First-principles data

wurtzite gallium monophosphide (space group P63mc, No. 186)
functional: DFT (PBEsol)
unit cell dimension a: 3.831 Å
length of lattice vector c: 6.315 Å
D_calc: 4.167 g/cm^3
nearest-neighbor distance averaged over all atoms: 2.351 Å
shortest center-to-vertex distance in the P coordination polyhedron: 2.351 Å
largest P–ligand distance in the first coordination shell: 2.361 Å
measured: GaP (P63mc): a = 3.839, c = 6.34 Å (nanostructure, powder X-ray diffraction); GaP (zinc-blende, F-43m): density 4.129 g/cm³ (X-ray density from lattice constant)

barium ruthenium manganese oxide (Ba3RuMn2O9) (space group Cm, No. 8)
functional: PBE+U
total magnetic moment per atom: 0.1 μB per atom

platinum nickel silicide (PtNi3Si4) (space group Pm, No. 6)
functional: DFT (r2SCAN)
shortest center-to-vertex distance in the Pt coordination polyhedron: 2.369 Å
largest Pt–ligand distance in the first coordination shell: 2.782 Å

calcium titanium ruthenium oxide (Ca2TiRuO6) (space group Fm-3m, No. 225)
functional: SevenNet-0 (machine-learned potential)
volume per atom: 12 A^3/atom

Ag2La2Si3O10 (space group I4/mmm)
functional: DFT (PBE)
theoretical smallest valence-to-conduction band gap at the same k-point: 1.541 eV

α-Sr3P2O8 (space group R-3m, No. 166), +2% strain along the [11-20] axis, no transverse cell relaxation
functional: LAK
electron band mass: 0.45 m₀

Hf3NbO8 (space group Amm2), +2.25% biaxial strain in the (001) plane
functional: DFT (PBE)
strain energy E_s: 18.86 meV atom⁻¹
mean in-plane stress σ_∥ (positive = tensile): 11.61 GPa

Ni7AuIn4 intermetallic (space group P-6m2, No. 187), at 8 GPa
functional: DFT (PBE)
DOS near E_F (about ±0.4 eV): 0.640 states/eV per atom

Sc3NO3 (space group R-3m, No. 166)
functional: MACE-MPA-0 (machine-learned potential)
ΔE_f: -3.1 eV per atom

AlBAs2 (space group P-3m1, No. 164)
functional: rVV10
unit cell dimension a: 3.482 Å
length of lattice vector c: 14.41 Å
D_calc: 4.117 g/cm^3
nearest-neighbor distance averaged over all atoms: 2.209 Å

yttrium scandium indium nitride (YSc2In3N6) (space group Cm, No. 8)
functional: DFT (LDA)
harmonic average of the effective mass of holes over crystal directions: 0.560 m₀

tungsten nickel silicide (WNiSi) (space group Amm2, No. 38), at 12 GPa
functional: DFT (PBE)
DOS near E_F (about ±0.4 eV): 0.567 states/eV per atom

KBiO2 (space group R-3m)
functional: DFT (PBEsol)
ΔE_f: -1.3 eV per atom

gallium cobalt oxide (GaCoO3) (space group Pm-3m, No. 221)
functional: DFT (LDA)
theoretical E_gap: 0.0 eV

rubidium gold antimonide (Rb5AuSb2) (space group R-3m, No. 166)
functional: DFT (PBE)
D_calc: 4.236 g/cm^3
nearest-neighbor distance averaged over all atoms: 3.363 Å
unit cell dimension a: 6.275 Å
length of lattice vector c: 29.93 Å
avg. 1NN shell distance (Rb site): 4.024 Å

rock-salt rubidium bromide (space group Fm-3m, No. 225), -3% strain along the [001] axis, no transverse cell relaxation
functional: DFT (PBEsol)
electron band mass: 0.36 m₀